First-principles data

- GaIn2La3 (P-3m1, No. 164), +1.6% biaxial strain in the (11-20) plane: r²SCAN+rVV10 atomic volume 29.8 Å^3/atom
- SnZrSe2Te2 (P-3m1, No. 164): r²SCAN+rVV10 atomic volume 29.1 Å^3/atom
- GaAgGeSe4 (I-4, No. 82): GAM atomic volume 28.3 Å^3/atom
- Pb2SnS3 (Pmmn), +1% biaxial strain in the (001) plane: PBEsol atomic volume 25.5 Å^3/atom
- PtPdHf10 (C2/m, No. 12): HSE06 atomic volume 21.1 Å^3/atom
- NiCo (Pm-3m): SCAN+rVV10 atomic volume 10.9 Å^3/atom
- C8H16N2O8S2 (P-1, No. 2), -1.5% uniaxial strain along [001]: HSE06+D3 atomic volume 9.0 Å^3/atom [observed: unstrained C8H16N2O8S2 (P-1): volume 9.32 Å³/atom (295 K, diffraction)]
- Cu4Ag3InCo2 (Amm2, No. 38): SevenNet-l3i5 (machine-learned potential) (remark: doubtful: it relaxed to a cell whose proportions differ from the given one's by over 8%) atomic volume 14.7 Å^3/atom
- FeSi-type AlPd: EAM (force field) atomic volume 16.1 Å^3/atom
- In3V2O9 (P21, No. 4): PBE+U atomic volume 12.7 Å^3/atom
- ordered GaTe0.5Se0.5 (Ima2, No. 46): MACE-MPA-0 (machine-learned potential) atomic volume 27.4 Å^3/atom
- wolframite-type ScTaO4 (P2/c): PET-MAD-S 1.6 (machine-learned potential) atomic volume 11.6 Å^3/atom
- C5H3I2N (Fmm2, No. 42), +0.75% uniaxial strain along [100]: PET-OMat-S+D3(BJ) (machine-learned potential) atomic volume 15.9 Å^3/atom [observed: unstrained C5H3I2N (Fmm2): volume 16.30 Å³/atom (148 K, diffraction)]
- NiMn4Ta5 (P4/mmm, No. 123): PET-OMat-S (machine-learned potential) atomic volume 14.4 Å^3/atom
- double perovskite tricalcium tungstate, +1.2% uniaxial strain along [100]: PBEsol atomic volume 12.8 Å^3/atom [observed: unstrained Ca3WO6 (P21/c): volume 12.91 Å³/atom (diffraction)]
- PoSe3 (Im-3m, No. 229), +0.75% biaxial strain in the (001) plane: MS0 atomic volume 25.7 Å^3/atom